Computed values

According to HSE06, Ir2Si in Fm-3m has a density of states within about 0.2 eV of the Fermi level of 0.607 states/eV per atom and a mean Fermi velocity of 8.170 10⁵ m/s.

At the HSE06 level, GdGa3O6 in R3 (-1.2% strain applied along the [0001] axis) shows a calculated band gap of 4.58 eV.

At the r²SCAN+rVV10 level, Pb2ZnSSe2 in P-3m1 shows an energy of formation of -0.62 eV per atom.

According to PBEsol+U, ordered Cs0.5Rb1.5NiO2 in Amm2 (remark: doubtful: it includes the strain energy of another functional's geometry) has an energy of mixing from Cs2NiO2 and Rb2NiO2 in the I4/mmm structure of 6.389 meV/atom.

According to PET-OMAD-S (machine-learned potential), SnSiP2 in I-42d has an energy of formation of 0.03 eV per atom.

Measurements on MnCo2Si (Fm-3m) find a band gap of 0 eV (full-Heusler, metallic, no gap). According to r²SCAN+SOC, Heusler MnCo2Si has a calculated band gap of 0.00 eV.

According to PBEsol, SnMoO4 in I41md (remark: not the ground state) has a net moment of 0.31 μB per atom.

At the HSE06 level, Cu2SnGeP4 in I-4 shows a density of states within about 0.2 eV of the Fermi level of 0.421 states/eV per atom.

At the PBEsol level, YRhS in F-43m shows a shear modulus (Hill average) of 27.39 GPa, a Young's modulus (Hill average) of 76.24 GPa, an elastic constant C11 of 157.8 GPa, an elastic constant C12 of 97.65 GPa, an elastic constant C44 of 25.72 GPa and a Poisson's ratio (Hill average) of 0.392.

At the HSE06+BSE level, LuAlCl6 in C2 (remark: doubtful) shows a binding energy of the lowest direct exciton of 1.401 eV, an energy of the lowest bright exciton of 4.987 eV and a refractive index at 589 nm with excitons of 1.865.

At the HSE06 level, NbPd in Pmma shows a calculated band gap of 0.00 eV.

According to MS0, IrPtGe4 in P4/mmm has a density of states within about 0.2 eV of the Fermi level of 0.228 states/eV per atom.

According to r2SCAN, HfRh2Zn in Fm-3m has a density of states within about 0.2 eV of the Fermi level of 0.188 states/eV per atom, a mean Fermi velocity of 4.716 10⁵ m/s, a Drude plasma energy (mean over directions) of 2.837 eV and a resistivity times mean free path, ρλ (mean over directions) of 38.30 10⁻¹⁶ Ω m².

Experiment gives TiO2 (I41/amd) a band gap of 3.2 eV (anatase, bulk). According to AK13, anatase (TiO2) has a calculated band gap of 2.57 eV.

Measurements on unstrained Ti (P63/mmc) find a volume of 17.64 Å³/atom (diffraction). At the r2SCAN level, α-Ti (-1.6% strain applied along the [1-100] axis) shows a volume of 17.2 Å³ per atom.

As measured, ZrO2 (P21/c) has a volume of 11.88 Å³/atom (diffraction). According to MACE-MPA-0 (machine-learned potential), cotunnite-type ZrO2 in Pnma has a volume of 10.6 Å³ per atom.

At the HSE12s level, Ag5Sn in R32 (+1.2% equibiaxial strain in (10-10)) shows a volume of 18.8 Å³ per atom.

At the PET-OMat-S (machine-learned potential) level, LaTaN2O in Pmc2_1 shows a shear modulus (Hill average) of 81.53 GPa, a Young's modulus (Hill average) of 208.4 GPa, a Poisson's ratio (Hill average) of 0.278, a longitudinal speed of sound in a polycrystal of 5.455 km/s, a transverse speed of sound in a polycrystal of 3.024 km/s and an elastic Debye temperature of 420.6 K.

According to PBEsol, ZrPd2Zn3 in P4mm has a volume of 15.2 Å³ per atom.

At the r2SCAN level, Ca5Mg3Si4 in P-43m shows a calculated band gap of 0.95 eV.

According to HSE06, Mn3Ru in Pm-3m (remark: doubtful) has a mean Fermi velocity of 5.474 10⁵ m/s.

At the HSE06 level, ordered PbSe0.5Te0.5 in Pmm2 (+0.8% strain applied along the [010] axis) (remark: without LO-TO splitting) shows a top optical phonon of 94 cm⁻¹.

At the PBEsol level, NaAg2InCl6 in R3 (ε_biax = -4.5% in the (0001) plane, all other strains zero) shows a static permittivity of 7.7.

According to PBEsol, Cs2Ag2ThS4 in C2/m has a volume of 26.9 Å³ per atom.

At the mBEEF level, ZrNbVW in F-43m shows a volume of 16.7 Å³ per atom.

At the HSE06 level, AgCuTlInTe4 in I-4 (remark: doubtful: the gap is so narrow that the bands may be inverted) shows a hole mass (harmonic mean over directions) of 0.081 m_e.

At the r²SCAN+rVV10 level, AgBO2 in C2/c shows a volume of 12.0 Å³ per atom.

According to PET-MAD-S 1.6+D3(BJ) (machine-learned potential), Cu2TeCl6 in R-3 has a bulk modulus of 18 GPa.

According to PET-OMAD-S+D3(BJ) (machine-learned potential), TlMgInI2Br4 in C2 has a volume of 32.7 Å³ per atom.

According to AM05, Cu3Zr2TiN6 in C2/m has a density of states within about 0.4 eV of the Fermi level of 0.646 states/eV per atom.

At the PBEsol level, Ba2AuCu in R3m (+2.4% strain applied along the [1-100] axis) (remark: without LO-TO splitting) shows a top optical phonon of 144 cm⁻¹.

At the r²SCAN+rVV10 level, ScRhCu2 in P4/mmm shows a calculated band gap of 0.00 eV.